{"formula": "Cs2AgInCl6 double perovskite", "sg": "Fm-3m", "xc": "LDA", "computed band gap [eV]": 0.7}
{"formula": "GaP", "xc": "vdW-DF-C09", "remark": "without LO-TO splitting", "highest optical phonon frequency at Γ [1/cm]": 357, "measured": "highest zone-centre phonon = 367.3 cm⁻¹ (zinc blende, 300 K, Raman scattering)"}
{"formula": "Fe6GeSi", "sg": "P4/mmm", "xc": "PBE", "magnetization M [Bohr magnetons per atom]": 1.6}
{"formula": "BAs", "sg": "P63/mmc", "xc": "rev-vdW-DF2", "min. optical phonon freq. at Γ (imag. as negative) [1/cm]": 32.26}
{"formula": "NiPd2RuSi4", "sg": "Pm", "xc": "PET-OMat-S (machine-learned potential)", "polycrystalline shear modulus in the Voigt-Reuss-Hill approximation [GPa]": 74.88, "E_VRH [GPa]": 194.9}
{"formula": "Sn2HfO6", "sg": "I4/mmm", "xc": "MACE-MPA-0 (machine-learned potential)", "formation energy per atom [eV/atom]": -2.3}
{"formula": "GeBiSbS4", "case": "sheet, +0.5% biaxial strain in its plane", "xc": "r²SCAN+rVV10", "remark": "doubtful", "valence band maximum below the vacuum level [eV]": 5.9}
{"formula": "wurtzite BN", "xc": "HSE03", "computed lowest direct bandgap [eV]": 9.599, "measured": "BN (hexagonal (layered), P63/mmc): smallest direct gap = 6.42 eV (film, 300 K, photocurrent excitation spectroscopy)"}
{"formula": "TiSnNbSe6", "sg": "Cm", "xc": "PBE+D3(BJ)", "a [Å]": 19.36, "b lattice parameter [Å]": 3.565, "cell parameter along the c axis [Å]": 5.866, "mass density [g/cm^3]": 6.017, "nearest-neighbor distance averaged over all atoms [Å]": 2.587, "∠(a, c) of the conventional cell [degrees]": 91.03}
{"formula": "Ga2MnO4", "sg": "Fd-3m", "case": "ε_[110] = +1.5%, uniaxial", "xc": "PBEsol", "mass density [g/cm^3]": 5.693, "nearest-neighbor distance averaged over all atoms [Å]": 2.001, "minimum first-shell coordination distance d_min of Mn [Å]": 2.017, "maximum first-shell bond length around manganese [Å]": 2.022, "mean ε_trans [%]": -0.505}
{"formula": "PbTi2SnO6", "sg": "Fm-3m", "xc": "LDA", "hole conductivity effective mass (directional harmonic mean) [m_0]": 0.384}
{"formula": "cubic AlLaO3", "sg": "Pm-3m", "case": "+1% uniaxial strain along [110]", "xc": "GW (G0W0 from PBE)", "computed lowest direct bandgap [eV]": 4.834, "measured": "unstrained AlLaO3 (perovskite, R-3c): band gap = 5.6 eV"}
{"formula": "SnNbS4", "sg": "P-3m1", "xc": "PBE+D3(BJ)", "mass density [g/cm^3]": 4.613, "nearest-neighbor distance averaged over all atoms [Å]": 2.522, "a [Å]": 3.507, "cell parameter along the c axis [Å]": 11.48, "avg. NN distance at the Nb site (6 neighbors) [Å]": 2.503}
{"formula": "MgY", "sg": "P-6m2", "xc": "r²SCAN", "mean atomic volume [Å^3/atom]": 29, "measured": "MgY (Pm-3m): volume = 27.65 Å³/atom (diffraction)"}
{"formula": "MgSnO2", "case": "2D sheet, uniaxial ε = +3% along the shortest lattice translation", "xc": "optB88-vdW", "remark": "doubtful", "valence band maximum below the vacuum level [eV]": 4.0}
{"formula": "Zr4S5Se3", "case": "2D sheet, strained +0.8% along both in-plane axes", "xc": "PBEsol", "remark": "doubtful", "me* [m_0]": 0.43}
{"formula": "SnSi3Ge4", "sg": "P3m1", "case": "-0.5% biaxial strain in the (11-20) plane", "xc": "GFN1-xTB (tight binding)", "mean atomic volume [Å^3/atom]": 24}
{"formula": "Sb3GaSe4Te2", "case": "2D sheet", "xc": "PW91", "remark": "doubtful", "electron affinity [eV]": 4.7}
{"formula": "MoCrC2", "sg": "P4/mmm", "case": "keeping the CrTaC2 lattice", "xc": "revPBE", "elastic tensor component C12 [GPa]": 136.3, "elastic tensor component C13 [GPa]": 92.40, "elastic tensor component C33 [GPa]": 478.0, "elastic tensor component C44 [GPa]": 102.9, "maximum site-projected spin moment [Bohr magnetons]": 1.936}
{"formula": "VTaN2", "sg": "P3m1", "xc": "SCAN", "density of states within about 0.4 eV of the Fermi energy [states/eV per atom]": 0.542}
{"formula": "Ti3HfSi2Ge2", "sg": "Pm", "case": "at 6 GPa", "xc": "r²SCAN", "density of states within about 0.2 eV of the Fermi energy [states/eV per atom]": 0.243}
{"formula": "L10 CuAu", "sg": "P4/mmm", "xc": "EAM (force field)", "bulk elastic modulus [GPa]": 123, "measured": "CuAu (alloy, Fm-3m): bulk modulus = 163 GPa ((C11+2C12)/3 from measured elastic constants)"}
{"formula": "Ca2Cr2O5", "sg": "Pbam", "case": "-2% biaxial strain in the (001) plane", "xc": "r²SCAN", "remark": "not the ground state", "maximum site-projected spin moment [Bohr magnetons]": 2.276, "direction-averaged in-plane stress σip (positive for tension) [GPa]": -4.602}
{"formula": "Cd2ZnS2Se", "sg": "P3m1", "case": "+2.25% biaxial strain in the (0001) plane, other dimensions held", "xc": "GLLB-SC", "hole conductivity effective mass (directional harmonic mean) [m_0]": 0.429}